- orthorhombic Cs2AuBi [Cmcm, orthorhombic], -1.5% biaxial strain in the (001) plane: GGA-PBEsol calculated E_g^dir 0.892 eV
- trigonal AgSnGaF6 [P3, trigonal]: rev-vdW-DF2 calculated E_g^dir 3.667 eV
- orthorhombic AlNbO4 [P21212, orthorhombic], +1% biaxial strain in the (100) plane: evGW0@r2SCAN calculated E_g^dir 4.427 eV
- wurtzite ZnTe [P63mc, hexagonal]: HSEsol calculated E_g^dir 2.064 eV; vs experiment: ZnTe (P63mc): band gap 2.3 eV (nanostructure, micro-photoluminescence of single nanowires at room temperature)